{"formula": "Hf2Ta2S3Se5", "sg": "Pm", "case": "free-standing 2D crystal, 1L", "xc": "rMS-RPBEl", "remark": "doubtful", "work function [eV]": 5.1}
{"formula": "RuIr3", "sg": "R-3m", "case": "(11-20) slab, slab thickness = 4.0 Å", "xc": "PBEsol", "work function [eV]": 4.9}
{"formula": "Sc4TiSb5", "sg": "I4/mmm", "case": "(001) slab, slab thickness = 14.4 Å", "xc": "HSE06", "work function [eV]": 4.1}
{"formula": "Y2RhPd", "sg": "Fm-3m", "case": "(110) slab, slab thickness = 9.7 Å", "xc": "HSE06", "work function [eV]": 3.4}
{"formula": "BaZnAl3", "case": "(100) film, about 13 Å thick, with Mg for the outermost Zn", "xc": "HSE06", "work function [eV]": 3.6}
{"formula": "Ti2Ru5Al3", "sg": "P2/m", "case": "(110) surface, 11.1 Å film", "xc": "HSE06", "work function [eV]": 3.7}
{"formula": "TiNi2", "sg": "P63/mmc", "case": "(10-10) slab, slab thickness = 8.1 Å", "xc": "HSE06", "work function [eV]": 4.0}
{"formula": "VSe2", "sg": "P63/mmc", "case": "free-standing 2D crystal, N = 2 layers", "xc": "rVV10", "remark": "doubtful", "work function [eV]": 5.4, "experiment": "VSe2 (P-3m1): work function = 5 eV (film, 1 layer, 300 K, synchrotron photoemission)"}